Simulation summary

formula  symmetry  case  theory  mean atomic volume [Å³/atom]  experiment
rhombohedral Ba4SSe3  R-3m  -  PET-MAD-S 1.6 (machine-learned potential)  36  -
monoclinic Y2Ag2Te3Se  Cm  -  PBEsol  27  -
half-Heusler HfPtGe  F-43m  +1.2% uniaxial strain along [001]  PBEsol  19  -
orthorhombic Ba2CuS3  Immm  -  HSE06  27  -
orthorhombic HfTi3N4  Pmmm  -  MACE-MPA-0 (machine-learned potential)  10  -
alpha-bismuth iron oxide  -  -3% biaxial strain in the (0001) plane  MACE-MPA-0 (machine-learned potential)  13  unstrained BiFeO3 (R3c): volume = 12.36 Å³/atom (296 K, diffraction)
monoclinic zinc tungsten oxide  P2/c  -2.4% uniaxial strain along [001]  r2SCAN  11  unstrained ZnWO4 (P2/c): volume = 11.07 Å³/atom (293 K, diffraction)
tetragonal Hf4SnPbAs6  I-42m  -  LDA  20  -
rhombohedral CoZnSn2O6  R3  -  PBEsol  11  -
cubic antiperovskite Mg3NAs  -  at 5 GPa  vdW-DF  15  -
hexagonal ZrReSi  P-62m  -  r2SCAN  16  -
trigonal Rb2LaAgI6  P-3m1  -  HSE06  46  -